DFT results

With r²SCAN, we obtain for Y4MgAg (P4/mmm, #123) an atomic volume of 28.5 Å³ per atom.

Calculations on ordered RhCd0.5Hg1.5 (Cmmm, #65) (-1.5% [010] uniaxial strain) with PET-OMat-S (machine-learned potential) (remark: without LO-TO splitting) yield an ω_max(Γ) of 154 cm^-1.

Calculations on Cu3TaS3Te (R3m, #160) (under +1.12% shear between [0001] and [1-100]) with PBEsol yield a ΔE vs. the undeformed cell of 0.293 meV/atom and a shearing stress of 0.396 GPa.

Calculations on VFe4Pd (F-43m) with PBEsol+DMFT yield a largest screened d-shell local moment in the paramagnetic phase of 1.518 Bohr magnetons, a max. d-shell μ_inst of 2.260 Bohr magnetons and a quasiparticle mass enhancement of 3.583.

With r²SCAN, we obtain for ordered PbCdS1.5Te0.5 (Pm, #6) (+3% [010] uniaxial strain) a ΔE vs. the undeformed cell of 2.863 meV/atom and a uniaxial stress (tension positive) of 0.992 GPa.

Calculations on PdNiAs (P-62m) with SCAN (remark: doubtful: it includes the strain energy of another functional's geometry) yield a ΔEf of -0.37 eV atom⁻¹.

With rVV10, we obtain for GaBr2I (C2/m) a ΔEf of -0.97 eV atom⁻¹.

With r²SCAN, we obtain for Mg6SSe2Te3 (Pm) (+1.2% biaxial strain in the (100) plane) a ΔE vs. the undeformed cell of 1.745 meV/atom and a mean in-plane stress (negative in compression) of 0.798 GPa.

With TM, we obtain for Rb2PdF2Br2 (Pmm2, #25) a ΔEf of -1.78 eV atom⁻¹.

Calculations on ScIr2In (Fm-3m, #225) with r²SCAN yield a ρ of 13.68 g cm⁻³, an average nearest-neighbour interatomic distance of 2.778 angstrom, an a of 6.416 angstrom and a mean bond length between the Ir site and its 8 nearest neighbours of 2.778 angstrom.

Calculations on SrNiAuGa (R3m) with r²SCAN (remark: without LO-TO splitting) yield an ω_max(Γ) of 211 cm^-1.

Calculations on Sn3Ge4C (P3m1, #156) with PBEsol yield an atomic volume of 23.8 Å³ per atom.

Calculations on ordered Sr0.5Ca1.5Ag3In (R3m, #160) with WC yield a computed band gap of 0.00 eV.

Calculations on CaMg3Ge8 (R-3m) with r²SCAN yield a ρ of 4.452 g cm⁻³, an average nearest-neighbour interatomic distance of 2.648 angstrom, an a of 7.836 angstrom, a lattice parameter c of 14.60 angstrom and a mean bond length between the Ca site and its 8 nearest neighbours of 2.982 angstrom.

Calculations on Al3BN2Sb2 (P3m1, #156) with r²SCAN yield a lowest zone-center optical phonon frequency (negative if imaginary) of 36.39 cm^-1.

With LDA, we obtain for Ti4Ta4CrMo (P-1, #2) (remark: doubtful: it includes the strain energy of another functional's geometry) a ΔEf of 0.01 eV atom⁻¹.

With WC, we obtain for Ba2SrMg (P4/mmm, #123) (same cell size and shape as Ba2SrZn) a D(E) averaged from about 0.2 eV below to about 0.2 eV above EF of 1.265 states/eV per atom.

With LDA, we obtain for SrRu2O6 (P-31m, #162) (ε_biax = -4.5% in the (0001) plane) a ΔE vs. the undeformed cell of 39.56 meV/atom and a mean in-plane stress (negative in compression) of -9.769 GPa.

With r²SCAN, we obtain for ordered RbAuSe0.5Te0.25S0.25 (Imm2, #44) a me* of 0.43 m0.

With PBE0, we obtain for RbLi2AsBr6 (R-3, #148) (same cell size and shape as RbLi2SbBr6) a computed minimum direct band gap of 4.643 eV.

Calculations on CdSiN2 (I-42d, #122) (ε_biax = -0.75% in the (001) plane) with vdW-DF2 yield an atomic volume of 12.6 Å³ per atom.

Calculations on FeO (Cmcm) with PBEsol (remark: doubtful: the cell's symmetry or starting geometry may have kept it from a lower structure) yield an atomic volume of 10.8 Å³ per atom. Measurements on FeO (R-3m) find a volume of 10.07 Å³/atom (8 K, diffraction).

With GW (G₀W₀@r2SCAN), we obtain for BaScSiF (P4/nmm, #129) (ε_biax = -1.5% in the (100) plane) a computed band gap of 1.70 eV.

Calculations on TaMoW8 (P-1) with LDA yield a D(E) averaged from about 0.2 eV below to about 0.2 eV above EF of 0.414 states/eV per atom.

With TM, we obtain for CoO (R3m, #160) an atomic volume of 11.3 Å³ per atom. In experiments on CoO (Fm-3m), the volume is 9.68 Å³/atom (diffraction).

With HSE06, we obtain for BeO (P42/mnm, #136) (ε_biax = +3% in the (110) plane) a computed minimum direct band gap of 8.574 eV. Experimentally, unstrained BeO (P63mc) has a band gap of 10.6 eV.

Calculations on orthorhombic CuGeO3 (Pmma) (-0.5% biaxial strain in the (001) plane) with optB86b-vdW+U (remark: not the ground state) yield a magnetic moment of 0.20 μ_B/atom.

With BEEF-vdW, we obtain for Ca4BiS2Br (I4/mmm) a me* of 0.42 m0.

With HSE06, we obtain for CsLiMnTe2 (I-4m2, #119) (ε_biax = -1.6% in the (001) plane) (remark: not the ground state) a computed band gap of 2.17 eV.

Calculations on ZnBe4S2Se3 (Imm2, #44) with r2SCAN+D4 (remark: doubtful) yield a hole eff. mass (directional harmonic avg.) of 0.503 m0.

Calculations on cubic BaZrO3 (Pm-3m, #221) (-2% [001] uniaxial strain) with r²SCAN (remark: without LO-TO splitting) yield an ω_max(Γ) of 551 cm^-1. As measured, unstrained BaZrO3 (cubic perovskite, Pm-3m) has a highest zone-centre phonon of 520 cm⁻¹ (ceramic, IR spectroscopy).

With LC-ωPBE, we obtain for antifluorite Li2Te (ε_biax = -1% in the (001) plane) a computed band gap of 7.27 eV.